Computed values

HISS gives hexagonal ordered Nb2In0.5Ga0.5C (P-6m2, hexagonal) a density of states within about 0.2 eV of the Fermi level of 0.348 states/eV per atom.
r2SCAN predicts that Hg3Te2Cl2 (I213) has a lattice constant a of 9.459 Å, a density of 7.281 g/cm³ and a mean distance to the nearest neighbour of 2.788 Å. Experimentally, Hg3Te2Cl2 (I213) has a = 9.326 Å and a density of 7.12 g/cm³ (powder).
PET-MAD-S 1.6 (machine-learned potential) gives tetragonal CdY2ScC (P4/mmm, tetragonal) a bulk modulus of 81 GPa.
r2SCAN predicts that tetragonal AgInAt4 (I-4, tetragonal) (biaxially strained by +1.6% in the (001) plane, cell otherwise fixed) has a lowest optical phonon at the zone centre (negative if imaginary) of 19.35 cm⁻¹, a mean electronic relative permittivity of 4.777 and a long-wavelength refractive index (mean over directions) of 2.186.
r2SCAN+D3(BJ) predicts that monoclinic ZrS3 (P2_1/m, monoclinic) (uniaxial [010] strain of +1.5%) (remark: without LO-TO splitting) has a top optical phonon of 541 cm⁻¹. Measurements on unstrained ZrS3 (P21/m) find a highest zone-centre phonon of 527 cm⁻¹ (298 K, Ag mode, Raman).
PBEsol gives Fr2CuAgTiS4 (C222) a computed smallest direct gap of 1.958 eV.
GFN1-xTB (tight binding) gives rhombohedral ordered Ge0.3Si0.7 (R3m, rhombohedral) (+0.75% isotropic strain within the (0001) plane) a computed smallest direct gap of 1.086 eV.
HSE06+BSE gives diamond (C) (uniaxial [110] strain of -1%) a refractive index at 589 nm with excitons of 2.515. When unstrained C (diamond, Fd-3m) is measured, the refractive index is 2.417 (average index).
r2SCAN predicts that Sr2P2O7 (C2/m) has a lattice constant a of 7.167 Å, a lattice constant b of 9.622 Å, a lattice constant c of 4.771 Å, a density of 3.576 g/cm³, a mean distance to the nearest neighbour of 1.703 Å and a β of the conventional cell of 99.67 °. Experimentally, Sr2P2O7 (α, Pna21) has a density of 3.65 g/cm³ (X-ray).
PBEsol predicts that orthorhombic ordered Na0.25K0.75Br (Cmmm, orthorhombic) has an energy of formation of -1.79 eV per atom.
r2SCAN gives orthorhombic Y2Ir2Cu (Immm, orthorhombic) (uniaxial [010] strain of -4.5%) (remark: without LO-TO splitting) a top optical phonon of 212 cm⁻¹.
HSE06 gives hexagonal LuCuSi (P6_3mc, hexagonal) (biaxially strained by +3% in the (0001) plane, cell otherwise fixed) a density of states within about 0.2 eV of the Fermi level of 0.105 states/eV per atom, an energy relative to the unstrained cell of 25.44 meV/atom and a mean in-plane stress, positive in tension of 7.215 GPa.
LDA predicts that Na2TiCl6 (P-3m1) has an energy of formation of -1.85 eV per atom.
PBEsol gives orthorhombic K2Li2TiS4 (C222, orthorhombic) (remark: doubtful) a mean electron mass of 1.59 electron masses.
PBEsol gives Nb2CSi (Imm2) a shear modulus (Hill average) of 90.04 GPa, a Young's modulus (Hill average) of 240.3 GPa, a Poisson's ratio (Hill average) of 0.334, a longitudinal speed of sound in a polycrystal of 7.062 km/s, a transverse speed of sound in a polycrystal of 3.523 km/s and an elastic Debye temperature of 501.4 K.
rVV10 predicts that trigonal GeBi4Te7 (P-3m1, trigonal) (biaxially strained by -3% in the (0001) plane, cell otherwise fixed) (remark: without LO-TO splitting) has a top optical phonon of 151 cm⁻¹.
PBEsol predicts that rhombohedral Cs3TeO3F3 (R3, rhombohedral) has an energy of formation of -2.01 eV per atom.
PET-OMat-S (machine-learned potential) predicts that IrRh2Ga3 (P4/mmm) has a lowest optical phonon at the zone centre (negative if imaginary) of 64.81 cm⁻¹.
PBEsol gives CeCo2P2 (I4/mmm) a mean distance from Co to its 4 nearest neighbours of 2.234 Å.
LDA predicts that rhombohedral Zn3Al2Se6 (R3, rhombohedral) (remark: doubtful: it includes the strain energy of another functional's geometry) has an energy of formation of -0.72 eV per atom.
PET-MAD-S 1.6 (machine-learned potential) gives InAl2PAs2 (I-4m2) (-1% uniaxial strain along [110]) a volume of 23.7 Å³ per atom.
LDA predicts that Hg3SnSeTe3 (P4/mmm) has a bulk modulus of 61 GPa.
HSE06 gives hexagonal MgCN2 (P6_3/mmc, hexagonal) a computed band gap of 4.94 eV.
PBEsol+D3(BJ) predicts that Mg7ZnGe4 (P-43m) has an energy of formation of -0.24 eV per atom.